| Crystal | Symmetry | lab value | Theory | net spin moment [μB/atom] |
|---|---|---|---|---|
| Y2FeIrO7 | Imma | - | r2SCAN+U | 0.27 |
| CuFeSb | P4/nmm, no. 129 | saturation moment per atom = 0.5667 μB (polycrystal, 2 K, SQUID magnetometry) | r2SCAN meta-GGA | 0.87 |
| AgCl6Cs2Ru | P-3m1, no. 164 | - | r2SCAN+rVV10 | 0.10 |
| MnNiV6 | P4/mmm, no. 123 | - | r2SCAN meta-GGA | 0.08 |
| As4Fe4Ti2Zr | Pm, no. 6 | - | r2SCAN meta-GGA | 0.00 |
| ZrMnPt2 | I-4m2 | - | r2SCAN meta-GGA | 0.96 |
| CrNi6Zn | P4/mmm | - | r2SCAN meta-GGA | 0.07 |
| NZn6Zr6 | Fd-3m, no. 227 | - | r2SCAN meta-GGA | 0.09 |
| Pu4S8Sr | C2/m, no. 12 | - | r2SCAN+rVV10 | 1.38 |
| Ni12Al3Si | P4/mmm | - | r2SCAN meta-GGA | 0.19 |
| EuSc2Te4 | P2/m, no. 10 | - | r2SCAN+rVV10 | 1.00 |
| MgZn2Ti3O8 | C2/m | - | r2SCAN+U | 0.00 |
| AsNpO5 | C2/c, no. 15 | - | r2SCAN meta-GGA | 0.00 |
| FeNNb | P4/nmm, no. 129 | - | r2SCAN meta-GGA | 0.72 |
| CdCl6KPu | P-31c, no. 163 | - | r2SCAN+rVV10 | 0.56 |
| Au4Yb | I4/m, no. 87 | - | r2SCAN meta-GGA | 0.00 |
| Ni6(P3O10)(P2O7)2 | P21/m | - | r2SCAN+U | 0.32 |
| La4CuZn3 | P4/mmm | - | r2SCAN meta-GGA | 0.00 |
| TeTi3 | Pm-3n, no. 223 | - | r2SCAN meta-GGA | 0.35 |
| GdMnO6Te | C2/c, no. 15 | - | r2SCAN+U | 1.22 |
| CsRb2CdF6 | P-1 | - | r2SCAN meta-GGA | 0.10 |
| Ge5SY8 | I-4, no. 82 | - | r2SCAN meta-GGA | 0.14 |
| Nb2NiPd9 | P4/mmm, no. 123 | - | r2SCAN meta-GGA | 0.00 |
| B2CaO6V | P-1, no. 2 | - | r2SCAN+U | 0.10 |
| AlTe8Ti4 | F-43m, no. 216 | - | r2SCAN+rVV10 | 0.00 |
| Na2CuV2O4F6·2H2O | P21/c, no. 14 | - | r2SCAN meta-GGA | 0.05 |
| Ir5Nb4V | P4/mmm, no. 123 | - | r2SCAN meta-GGA | 0.00 |
| MnO6Ra2W | Fm-3m, no. 225 | - | r2SCAN+U | 0.00 |
| Cs2I6U | Fm-3m, no. 225 | - | r2SCAN+U | 0.00 |
| Cr5FeIr6 | Immm, no. 71 | - | r2SCAN meta-GGA | 0.00 |
| Ti2Nb10InSn3 | Pmmm | - | r2SCAN meta-GGA | 0.00 |
| AuC2GaMn4 | P-6m2, no. 187 | - | r2SCAN meta-GGA | 0.00 |